{"compound": "tetragonal Pb3S2Se", "space_group": "I4/mmm", "system": "(001) in-plane biaxial strain of +0.8%", "method": "GLLB-SC", "theoretical band gap [eV]": 1.20}
{"compound": "Na3As-type trirubidium arsenide", "space_group": "P6_3/mmc", "system": "(0001) in-plane biaxial strain of +2%", "method": "PBEsol", "theoretical band gap [eV]": 0.00}
{"compound": "monoclinic AsAl2BN4", "space_group": "Cm", "method": "GW (G0W0@PBE)", "theoretical band gap [eV]": 1.30}
{"compound": "Ru2CoNi", "space_group": "P3m1", "system": "on the lattice of Ru2IrNi", "method": "PBE", "theoretical band gap [eV]": 0.00}
{"compound": "CrNbS4", "space_group": "P-6m2", "system": "+0.5% biaxial strain in the (0001) plane", "method": "rVV10", "remark": "doubtful", "theoretical band gap [eV]": 0.00}
{"compound": "trigonal ZnCdS2", "space_group": "P3m1", "system": "(0001) in-plane biaxial strain of +1%", "method": "GW (G0W0@PBE)", "theoretical band gap [eV]": 2.29}
{"compound": "rhombohedral ZrHf", "space_group": "R-3m", "method": "PBEsol", "theoretical band gap [eV]": 0.00}
{"compound": "triclinic CuAl", "space_group": "P-1", "method": "LDA", "theoretical band gap [eV]": 0.00, "experimental value": "CuAl (body-centered orthorhombic): band gap 0 eV (metallic, no gap)"}
{"compound": "monoclinic Mo3CrO12", "space_group": "Pm", "method": "HSE06", "theoretical band gap [eV]": 2.26}
{"compound": "monoclinic Ta2SnMnO8", "space_group": "C2/m", "system": "AFM, alternating (001) planes", "method": "vdW-DF-cx", "theoretical band gap [eV]": 0.84}
{"compound": "Ge3Si2C3", "space_group": "Pm", "system": "+0.8% biaxial strain in the (100) plane", "method": "PBEsol", "theoretical band gap [eV]": 0.00}
{"compound": "NaCl-type manganese monotelluride", "system": "at the lattice parameters of CrTe", "method": "HSEsol", "theoretical band gap [eV]": 0.00, "experimental value": "unstrained MnTe (P63/mmc): band gap 1.27 eV"}
{"compound": "hexagonal NiPtCo6", "space_group": "P-6m2", "system": "+1.6% [0001] uniaxial strain", "method": "LDA", "theoretical band gap [eV]": 0.00}
{"compound": "cubic Mg3As2 (trimagnesium diarsenide)", "space_group": "Pn-3m", "method": "PBEsol", "theoretical band gap [eV]": 0.61, "experimental value": "Mg3As2 (cubic, Ia-3): band gap 2.6 eV"}
{"compound": "monoclinic NbSbO5", "space_group": "Cc", "system": "(001) in-plane biaxial strain of -1.6%", "method": "HSE06@PBE", "theoretical band gap [eV]": 3.91}
{"compound": "trigonal SnSi3", "space_group": "P3m1", "system": "-1.6% [11-20] uniaxial strain", "method": "MS2", "remark": "doubtful: the gap is so narrow that the bands may be crossed or inverted", "theoretical band gap [eV]": 0.13}